Computed values

At the DFT (PBE) level, Ta$_2$WN$_3$ [P$\bar{6}$m2] (in the unit cell of WMo$_2$N$_3$) shows a density of states within about 0.2 eV of the Fermi energy of 0.333 states/eV per atom.
According to PET-OMat-S (machine-learned potential), MgIr$_3$N [Pm$\bar{3}$m] has an average volume per atom of 14 Å^3/atom.
According to SevenNet-l3i5 (machine-learned potential), InAlN$_2$ [Pmma] (remark: doubtful: it includes the strain energy of another functional's geometry) has a formation energy of -0.2 eV per atom.
At the DFT (PBEsol) level, ZnCdSiTe$_4$ [Aem2] shows a conduction-band effective mass of 0.68 m0.
According to DFT (PBE), CdRuPBi [R3m] has a unit cell dimension a of 3.602 angstrom, a cell length c of 23.64 angstrom, a density of 8.505 g/cm^3 and a mean NN distance of 2.634 angstrom.
According to MACE-MPA-0 (machine-learned potential), ZnFeMn$_2$C [P4/mmm] has a bulk modulus B of 159 GPa.
At the revPBE+D3(BJ) level, GaAl$_3$P$_4$ [P$\bar{4}$3m] shows a calculated VBM–CBM gap of 1.7 eV.
According to PBE+D3(BJ), V$_2$Hf$_3$S$_2$Se$_8$ [P3m1] (uniaxial strain ε = +1.6% along [1$\bar{1}$00]) has a unit cell dimension a of 3.607 angstrom, a cell length c of 29.23 angstrom, a density of 6.789 g/cm^3, a mean NN distance of 2.563 angstrom, a smallest first-neighbour distance of vanadium of 2.400 angstrom and a d$_{max}$ from V to its first coordination shell of 2.567 angstrom.
At the DFT (PBEsol) level, Li3Al2 [R-3m] (+3% biaxial strain in the (0001) plane) shows an average volume per atom of 17 Å^3/atom.
At the DFT (PBE) level, CdSn$_2$SeTe$_2$ [P3m1] shows a VRH shear modulus G of 16.29 GPa, a Hill-averaged Young's modulus of 43.32 GPa, a single-crystal elastic constant C11 of 69.03 GPa, a single-crystal elastic constant C12 of 32.10 GPa, a single-crystal elastic constant C13 of 32.84 GPa and a single-crystal elastic constant C33 of 52.07 GPa.
At the PBE+U level, Au$_3$EuGe [P4/nmm] shows an average volume per atom of 23 Å^3/atom.
According to PBE+SOC, TlAgTe$_2$ [I$\bar{4}$m2] (remark: doubtful: it includes the strain energy of another functional's geometry) has a formation energy of 0.0 eV per atom. Experimentally, it has a formation enthalpy of -71.51 kJ/mol (298 K, EMF).
According to PBE+rVV10L, AuScAsCl [P3m1] (on the lattice of AuInAsCl) (remark: doubtful) has a density of states within about 0.2 eV of the Fermi energy of 0.694 states/eV per atom and a mean magnitude of the group velocity on the Fermi surface of 1.417 10⁵ m/s.
At the vdW-DF2 level, Ge3Sn3N8 [R3] shows a conduction-band effective mass of 0.16 m0.
At the PBE+D3 level, InGaAlP3 [P3m1] shows a hole effective mass (harmonic mean over directions) of 0.295 m0.
At the HSE06@PBE level, Ge$_2$SiN$_4$ [P2$_1$/m] (under biaxial strain of +1.6% in the (001) plane) shows a calculated VBM–CBM gap of 4.4 eV.
At the DFT (PBE) level, Al$_2$CO (aluminum monoxycarbide) [P$\bar{6}$m2] shows a calculated E$_g$ (direct) of 1.718 eV.
According to PBE+D3(BJ), AgSbCl$_4$ [C2/m] (under biaxial strain of +1% in the (100) plane) has an average volume per atom of 27 Å^3/atom.
According to DFT (PBE), zincblende beryllium oxide (under biaxial strain of +0.8% in the (111) plane) has a unit cell dimension a of 3.846 angstrom, a density of 2.920 g/cm^3, a mean NN distance of 1.657 angstrom, a smallest first-neighbour distance of oxygen of 1.657 angstrom, a d$_{max}$ from O to its first coordination shell of 1.668 angstrom and a lattice strain perpendicular to the (111) planes of -0.231 %. Experimentally, unstrained BeO (wurtzite, P63mc) has a density of 3.01 g/cm³ (X-ray density).
At the DFT (PBE) level, trigonal Zn3SSeTe [#156] (under biaxial strain of -1.5% in the (11-20) plane) shows an average volume per atom of 24 Å^3/atom.
At the DFT (PBEsol) level, Pb$_2$SbTaO$_6$ [Fm$\bar{3}$m] shows a calculated E$_g$ (direct) of 0.462 eV.
According to RPBE, zincblende gallium phosphide has an average volume per atom of 21 Å^3/atom. As measured, it has a volume of 20.24 Å³/atom (diffraction).
According to PBE+D3, Be$_3$Na$_2$S$_4$ [P$\bar{6}$m2] (under biaxial strain of +2.4% in the (0001) plane) has a mean high-frequency relative permittivity of 3.731, a static refractive index n(0) averaged over directions of 1.932 and a birefringence (n$_e$ − n$_o$) of -0.318.
At the DFT (PBE) level, Ru$_5$GeSi$_2$ [P2/m] shows a smallest first-neighbour distance of ruthenium of 2.378 angstrom and a d$_{max}$ from Ru to its first coordination shell of 2.940 angstrom.
According to DFT (PBEsol), MoW$_2$O$_9$ [Cmmm] (remark: doubtful: the gap is so narrow that the bands may be inverted) has a hole effective mass (harmonic mean over directions) of 1.853 m0.
According to DFT (PBE), ZnAlInO$_4$ [R3m] (under biaxial strain of +1% in the (0001) plane) has a unit cell dimension a of 3.328 angstrom, a cell length c of 25.73 angstrom, a density of 5.475 g/cm^3, a mean NN distance of 1.969 angstrom, a smallest first-neighbour distance of aluminum of 1.884 angstrom and a d$_{max}$ from Al to its first coordination shell of 1.921 angstrom.
At the GW (G0W0 from PBE) level, hexagonal lanthanum oxide shows a calculated VBM–CBM gap of 5.4 eV. As measured, La2O3 (P-3m1) has a band gap of 6.0 eV.
According to PET-OMat-S (machine-learned potential), PbSnSSe [R3m] (+2.25% shear strain between [1-100] and [0001]) has an elastic strain energy of 1.218 meV/atom and a shearing stress (τ) of 0.693 GPa.
According to r2SCAN meta-GGA, HfTiCN [P4/mmm] (remark: doubtful: it includes the strain energy of another functional's geometry) has a formation energy of -1.6 eV per atom.
At the r2SCAN+D3(BJ) level, HfZr2TiSe8 [P2/m] shows an average volume per atom of 25 Å^3/atom.
At the DFT (PBEsol) level, B33 ZrNi [Cmcm] (at 5 GPa) shows a d$_{max}$ from Ni to its first coordination shell of 2.708 angstrom and a relative volume variation of -3.087 %.
According to r2SCAN+rVV10, ScBN2 [Aem2] (on the lattice of AlBN2) has a mean NN distance of 1.519 angstrom and an average distance from the Sc site to its 3 nearest neighbors of 2.041 angstrom.